DFT results

[r2SCAN+D3(BJ)] trigonal Sn3TeS3Se2 (space group No. 156) (remark: without LO-TO splitting): maximum zone-center phonon frequency (no LO-TO splitting) = 320 1/cm
[r2SCAN] tetragonal zirconium oxide (remark: without LO-TO splitting): maximum zone-center phonon frequency (no LO-TO splitting) = 648 1/cm; vs measured: highest zone-centre phonon 648 cm⁻¹ (tetragonal, powder, Raman spectroscopy)
[r2SCAN] orthorhombic strontium disulfide (space group No. 71), at the lattice parameters of BaS2 (remark: without LO-TO splitting): maximum zone-center phonon frequency (no LO-TO splitting) = 468 1/cm; vs measured: SrS2 (C2/c): highest zone-centre phonon 474 cm⁻¹ (nanostructure, Raman)
[PET-MAD-S 1.6 (machine-learned potential)] rhombohedral Pt6SnPb5 (space group No. 155), -2.25% biaxial strain parallel to (0001), zero out-of-plane strain (remark: without LO-TO splitting): maximum zone-center phonon frequency (no LO-TO splitting) = 176 1/cm
[PET-MAD-S 1.6 (machine-learned potential)] delta-AuSn (space group P63/mmc), +1% uniaxial strain along [0001] (remark: without LO-TO splitting): maximum zone-center phonon frequency (no LO-TO splitting) = 153 1/cm
[PBEsol] tetragonal Al3P2Sb (space group No. 119), ε_[001] = +1%, uniaxial (remark: without LO-TO splitting): maximum zone-center phonon frequency (no LO-TO splitting) = 411 1/cm
[PET-OMat-S (machine-learned potential)] tetragonal Zr8Co2CuNi (space group No. 89) (remark: without LO-TO splitting): maximum zone-center phonon frequency (no LO-TO splitting) = 205 1/cm
[PBEsol] Ti6TaAlC4 (space group P-6m2) (remark: without LO-TO splitting): maximum zone-center phonon frequency (no LO-TO splitting) = 676 1/cm
[PBEsol] tetragonal ordered CuIn0.5Ga0.5S2 (space group No. 82), under +5.4% shear between [001] and [110] (remark: without LO-TO splitting): maximum zone-center phonon frequency (no LO-TO splitting) = 343 1/cm
[EAM (force field)] PtNi (space group R-3m) (remark: without LO-TO splitting): maximum zone-center phonon frequency (no LO-TO splitting) = 255 1/cm
[r2SCAN] tetragonal CuAgB2S4 (space group No. 82), +2.4% biaxial strain parallel to (100), zero out-of-plane strain (remark: without LO-TO splitting): maximum zone-center phonon frequency (no LO-TO splitting) = 614 1/cm
[PBEsol] rhombohedral ordered In0.6Ga0.4P0.4Sb0.6 (space group No. 160) (remark: without LO-TO splitting): maximum zone-center phonon frequency (no LO-TO splitting) = 310 1/cm
[r2SCAN] trigonal CsInW2O8 (space group No. 164), -3% equibiaxial strain in (10-10) (remark: without LO-TO splitting): maximum zone-center phonon frequency (no LO-TO splitting) = 1028 1/cm
[PBEsol] orthorhombic ordered Ta0.5Nb0.5Sb (space group No. 25) (remark: without LO-TO splitting): maximum zone-center phonon frequency (no LO-TO splitting) = 243 1/cm
[r2SCAN] hexagonal Pd2Ge (space group No. 189), -2% equibiaxial strain in (0001) (remark: without LO-TO splitting): maximum zone-center phonon frequency (no LO-TO splitting) = 248 1/cm
[HSE06] cubic trimanganese silicide (space group No. 223), at the lattice parameters of Mo3Si (remark: doubtful; without LO-TO splitting): maximum zone-center phonon frequency (no LO-TO splitting) = 415 1/cm
[PBEsol] rhombohedral Li2Cd2PBi (space group No. 160) (remark: without LO-TO splitting): maximum zone-center phonon frequency (no LO-TO splitting) = 302 1/cm
[SevenNet-0 (machine-learned potential)] tetragonal ordered Mg0.25Cd0.25Zn0.5S (space group No. 111) (remark: without LO-TO splitting): maximum zone-center phonon frequency (no LO-TO splitting) = 315 1/cm
[MACE-MPA-0 (machine-learned potential)] trigonal Ta4Mo5 (space group No. 164) (remark: without LO-TO splitting): maximum zone-center phonon frequency (no LO-TO splitting) = 222 1/cm
[MEAM (force field)] tetragonal VPd7 (space group No. 139), ε_[110] = +1%, uniaxial (remark: without LO-TO splitting): maximum zone-center phonon frequency (no LO-TO splitting) = 252 1/cm
[PBEsol] rhombohedral CoIr3Sb4S4 (space group No. 146) (remark: without LO-TO splitting): maximum zone-center phonon frequency (no LO-TO splitting) = 367 1/cm
[PBEsol] orthorhombic calcium peroxide (space group No. 71), under 10 GPa pressure (remark: without LO-TO splitting): maximum zone-center phonon frequency (no LO-TO splitting) = 946 1/cm
[MACE-MPA-0 (machine-learned potential)] rhombohedral MgBi2ZrO6 (space group No. 148) (remark: without LO-TO splitting): maximum zone-center phonon frequency (no LO-TO splitting) = 643 1/cm
[HSE06] orthorhombic Ba2MgInZn2Ga4 (space group No. 21) (remark: without LO-TO splitting): maximum zone-center phonon frequency (no LO-TO splitting) = 234 1/cm